Calculations on SrMnO3 (No. 12) with r2SCAN yield a volume of 11.5 Å³ per atom. In the lab, SrMnO3 (P63/mmc) shows a volume of 11.64 Å³/atom (diffraction).

Calculations on CoTcO4 (C2/m) with r²SCAN+U yield a bulk modulus of 182 GPa.